formula; space group; system; functional; result; expt.
KLiPbO₂; C2/m; -; HSE06+D3; average volume per atom 16 Å3/atom; -
L12 LuPt₃; Pm-3m; -; r2SCAN meta-GGA; formation energy from the elements -1.1 eV/atom; -
NaLa₂PS₂; P-3m1; compare: mixture; DFT (PBE); PBE band gap 1.15 eV; -
PuPdAs; P6₃/mmc; -; r2SCAN meta-GGA; "density ρ 11.23 g/cm^3; energy above the convex hull of competing phases -90 meV atom⁻¹; cohesive energy Ec 4.52 eV/atom; D(EF) 0.20 per eV per atom"; -
K₂TlCl₃; Immm; -; DD-RSH-CAM with spin-orbit coupling; calculated lowest direct band-to-band transition energy minus band gap in DD-RSH-CAM 0.04 eV; -
LaRhSb; Pnma; -; r2SCAN meta-GGA; "density ρ 8.56 g/cm^3; energy above the convex hull of competing phases -13 meV atom⁻¹; cohesive energy Ec 5.07 eV/atom; D(EF) 0.751 per eV per atom"; -
LiSbSi₂O₆; Cc; -; r2SCAN meta-GGA; "density ρ 3.09 g/cm^3; energy above the convex hull of competing phases 66 meV atom⁻¹; cohesive energy Ec 5.52 eV/atom"; -
EuPtAlSn; Cmc21; -; r2SCAN meta-GGA; "density ρ 9.22 g/cm^3; energy above the convex hull of competing phases 88 meV atom⁻¹; cohesive energy Ec 4.56 eV/atom; D(EF) 0.50 per eV per atom"; -
CsAlMo₂O₈; P-3m1; -; HSE06 hybrid DFT; calculated electronic band gap 5.6 eV; -
perovskite RbMnF3; Pm-3m; start: HSE06; spin-polarised G₀W₀@HSE06 (with PBE+U's spin-orbit coupling added); "fundamental gap from one-shot GW on top of HSE06 including spin–orbit effects 7.83 eV; exchange splitting of the conduction band minimum from G0W0 on top of HSE06 including spin-orbit coupling 0.00 eV; onset of unoccupied d states measured from EC (G0W0+SOC, HSE06 starting point) 2.60 eV"; -
KCu₃O₂; C2/c; -; r2SCAN meta-GGA; "density ρ 3.60 g/cm^3; energy above the convex hull of competing phases 52 meV atom⁻¹; cohesive energy Ec 3.79 eV/atom"; -
anti-CdI2-type Ti₂O; P-3m1; -; DFT (PBE); "modulus of rigidity (G) 106 GPa; Young's modulus (Y) 267 GPa"; -
Li₂FeO₃; C2/m; -; r²SCAN+U; density ρ 4.03 g/cm^3; -
Co₅Be₄Si; P4/m; -; r2SCAN meta-GGA; magnetic moment per atom 0.0 μB/atom; -
Pb₂CdWO₆; Pc; -; r2SCAN meta-GGA; calculated electronic band gap 2.9 eV; -
FeTiO₂; R-3m; -; r²SCAN+rVV10; magnetic moment per atom 1.2 μB/atom; -
AlF₃·H₂O; Cm; -; HSE06 hybrid DFT; calculated electronic band gap 8.8 eV; -
ordered Bi₂Te₁.₅S₁.₅; R3m; -; r²SCAN+D4; magnetic moment per atom 0.0 μB/atom; -
AgHgSI; P2/m; -; HSE06 hybrid DFT; calculated smallest valence-to-conduction band separation at the same k-point 2.29 eV; -
RbK3SnO3; P1; -; r2SCAN meta-GGA; average volume per atom 26 Å3/atom; -
Na4WO5; I4; -; DFT (PBE); average volume per atom 13 Å3/atom; -
LiMn₂Ti₃O₈; R3m; -; r2SCAN meta-GGA; magnetic moment per atom 0.0 μB/atom; -
KZn₄P₃; R-3m; -; LAK; calculated smallest valence-to-conduction band separation at the same k-point 1.31 eV; -
Cs₂HgPdCl₆; Fm-3m; -; r2SCAN meta-GGA; calculated electronic band gap 0.0 eV; -
Al2VO4(PO4); C2; -; r²SCAN+U, harmonic; "minimum Γ-point optical phonon frequency using r2SCAN with a Hubbard U correction (imaginary modes negative) 37 1/cm; highest Γ-point phonon frequency without LO-TO splitting (r2SCAN+U) 1183 1/cm; minimum phonon frequency over cell-doubling q-points calculated with r2SCAN+U (negative values indicate imaginary modes) 20 1/cm; wavenumber of the largest imaginary mode at the r²SCAN+U level (written as negative, 0 if absent) 0 1/cm; phonon ω_max (r2SCAN+U) 1237 1/cm; r²SCAN+U mean phonon frequency ⟨ω⟩ 501 1/cm"; -
Th3P4-type La₃Se₄; -; -; r2SCAN meta-GGA; average volume per atom 27 Å3/atom; volume = 26.56 Å³/atom (diffraction)
WCuB; Cmcm; -; DFT (PBE); average volume per atom 11 Å3/atom; -
HoTiO₃Cl; C2/m; -; r²SCAN+rVV10; "modulus of rigidity (G) 46 GPa; Young's modulus (Y) 121 GPa"; -
CaFe2P2; I4/mmm; -; r²SCAN+rVV10; formation energy from the elements -0.8 eV/atom; -
Cr₂IrN; P6₃/mmc; -; r2SCAN meta-GGA; "highest magnetic moment on any atom 2.12 μB; magnetisation μ0M 0.00 T; abs(P(EF)) 0.0 %; energy by which FM order is favored over the best competing order -302.8 meV per magnetic atom"; -
NaLiTiO3; C2/c; -; r2SCAN meta-GGA; "density ρ 3.09 g/cm^3; energy above the convex hull of competing phases 43 meV atom⁻¹; cohesive energy Ec 5.37 eV/atom"; -
VCo₂; Pnma; -; DFT (PBEsol); formation energy from the elements -0.2 eV/atom; -